Simulation summary

ZrTaSi in I4/mmm / GAM / mean atomic volume 17.5 A^3/atom
HfMg2GeO6 in R3, No. 146, +3.6% [0001] uniaxial strain, lateral dimensions fixed / SCAN / harmonic average of the effective mass of holes over crystal directions 1.534 m0
KIBr in Cm, No. 8 / r2SCAN meta-GGA (remark: doubtful) / conduction-band effective mass 0.65 m0
TiHfPb2O6 in P4/mmm, No. 123 / DFT (PBEsol) (remark: doubtful) / conduction-band effective mass 0.73 m0
Lu2Ge2O5 in P-3m1, No. 164 / r2SCAN meta-GGA / conduction-band effective mass 0.38 m0
C14H8N2 in P21 / r²SCAN+D3(BJ) / b-axis lattice constant 11.29 angstrom / average nearest-neighbour interatomic distance 1.147 angstrom / conventional unit-cell parameter β 93.61 ° / minimum first-shell coordination distance d_min of H 1.078 angstrom / longest H–X distance (X = first-shell neighbor) 1.082 angstrom [observed: a = 3.78, b = 11.368, c = 12.089 Å (single crystal, 173 K, single-crystal diffraction, on the paper's own axes)]
CaInSn in P63/mmc, at 0.5 GPa / HSE06 hybrid DFT (remark: doubtful) / electronic DOS in a window of about ±0.2 eV centered on the Fermi energy 0.266 states/eV per atom
manganese(II) selenate in Cmcm, No. 63 / HSE06 hybrid DFT / calculated band gap E_g 2.77 eV
TiHf3Se5Te3 in P3m1, No. 156 / HSE06+D3(BJ) / calculated band gap E_g 0.00 eV
Al2RhCuCo4 in Cmmm, No. 65 / DFT-LDA (remark: doubtful: it includes the strain energy of another functional's geometry) / formation energy -0.19 eV/atom
trichromium silicide in Fm-3m, No. 225 / DFT (PBEsol) / formation energy -0.20 eV/atom [observed: Cr3Si (Pm-3n): formation enthalpy -30 kcal/mol, or -0.325 eV/atom (298 K)]
ScIr2Cd in Fm-3m, on the lattice of ScIr2In / HSEsol / calculated band gap E_g 0.00 eV